formula	symmetry	system	theory	result	expt.
Mo3WO12	Cm	+2.4% biaxial strain in the (001) plane, other dimensions held	HSE	calculated direct band gap 2.827 eV	-
trigonal ordered PbHg₀.₅Zn₀.₅S₂	P3m1	-	HSE	calculated direct band gap 1.620 eV	-
chalcopyrite AgInS₂	I-42d	biaxially strained by -1.5% in the (001) plane	HSE	calculated direct band gap 1.515 eV	unstrained AgInS2 (chalcopyrite, I-42d): band gap = 1.9 eV
rhombohedral ordered Cd₀.₄Hg₀.₄Zn₀.₂S	R3m	-	HLE17	calculated direct band gap 1.151 eV	-
monoclinic ordered Ba₀.₅Sr₀.₅MoO₄	Pm	biaxially strained by -1.6% in the (100) plane	DSH	calculated direct band gap 7.654 eV	Ba0.5Sr0.5MoO4 (alloy, I41/a): band gap = 4.71 eV (nanostructure, UV-visible absorption)
orthorhombic ordered Cd₀.₂₅Zn₀.₇₅S₀.₅Se₀.₅	Cmm2	-	HSE	calculated direct band gap 2.359 eV	-
trigonal Al₆PSb₅	P3m1	-	HSE	calculated direct band gap 0.763 eV	-
monoclinic ordered LiAlS₀.₅Se₁.₅	C2	-	WC	calculated direct band gap 3.020 eV	-
hexagonal perovskite BaNiO₃	-	uniaxial strain ∥ [0001]: -3%	HISS+SOC	calculated direct band gap 3.863 eV; strain energy E_s 11.62 meV per atom; σ_uniaxial (tensile > 0) -9.701 GPa	-
tetragonal Sr₂CaBN₃	P4/mmm	-	r²SCANh	calculated direct band gap 1.771 eV	-
trigonal AlSCl	P3m1	uniaxial strain ∥ [1-100]: +0.5%	revTPSS	calculated direct band gap 4.175 eV	-
Tl2ZrCl4IBr	Cm	+1.5% biaxial strain in the (001) plane	HSE	calculated direct band gap 3.650 eV	-